## tetragonal Sr₂ZrRuO₆ [#87], (100) biaxial strain, ε = -2.4%
DFT (PBEsol) results
net magnetic moment μ: 0.2 μB/atom

## tetragonal In₅GaAs₆ [#115]
MACE-MPA-0 (machine-learned potential) results
remark: without LO-TO splitting
highest Γ-point phonon frequency: 225 cm-1

## fluorite-type SnO₂ [#225]
r2SCAN meta-GGA results
incompressibility: 228 GPa
expt.: SnO2 (P42/mnm): bulk modulus 205 GPa

## cubic Cs₂SnBr₆
DFT-LDA results
G_VRH: 10.27 GPa
E_VRH: 26.49 GPa
single-crystal elastic constant C11: 29.80 GPa
single-crystal elastic constant C12: 16.64 GPa
single-crystal elastic constant C44: 13.84 GPa

## L12 Pd3Fe [Pm-3m]
DFT (PBEsol) results
net magnetic moment μ: 1.1 μB/atom
expt.: saturation moment per atom 0.975 μB (Cu3Au type (L1_2))

## trigonal SnSi₃ [#156], under an applied pressure of 3 GPa
DFT (PBE) results
lowest optical-branch frequency at the BZ center (negative for an imaginary mode): 60.99 cm-1

## Sb₂Te₃, sheet, -1.5% equibiaxial in-plane strain
PBE+D3(BJ) results
EA: 3.9 eV

## L21 MnFe₂Al, uniaxial strain ε = +2.4% along [110]
CHGNet 0.3.0 (machine-learned potential) results
remark: not the ground state
atomic volume: 11 Å³/atom

## tetragonal PtCoNi₆ [#123]
DFT (PBE) results
atomic volume: 12 Å³/atom

## WMoS4 [P-6m2]
B3LYP results
theoretical minimum direct band gap: 2.554 eV
expt.: Mo0.5W0.5S2 (alloy, 2H, P63/mmc): smallest direct gap 1.94 eV (80 K, reflectance spectroscopy)

## orthorhombic In₂AlN₃ [#36], uniaxial strain ε = -1% along [010]
PET-OMAD-S+D3(BJ) (machine-learned potential) results
atomic volume: 13 Å³/atom

## tetragonal BaCdAsF [#129]
DFT (PBEsol) results
remark: without LO-TO splitting
highest Γ-point phonon frequency: 250 cm-1

## triclinic Li₃Te₄VO₁₂ [#1]
DFT (PBE) results
atomic volume: 14 Å³/atom

## WMoS2Se2 [P-6m2]
PBE+D3(BJ) results
single-crystal elastic constant C13: 11.90 GPa
single-crystal elastic constant C33: 66.25 GPa
single-crystal elastic constant C44: 21.95 GPa
ν (Hill average): 0.200

## tetragonal HfSiTe [#129], uniaxial strain ε = +3% along [110]
PBE+D3(BJ) results
remark: doubtful
electronic density of states near the Fermi level (within about 0.2 eV): 0.127 states/eV per atom

## trigonal CdHgS₂ [#156], uniaxial [0001] strain of +2%, laterally clamped
PET-MAD-S 1.6 (machine-learned potential) results
ΔE vs. the undeformed cell: 2.731 meV atom⁻¹
uniaxial stress (+ tensile, − compressive): 1.706 GPa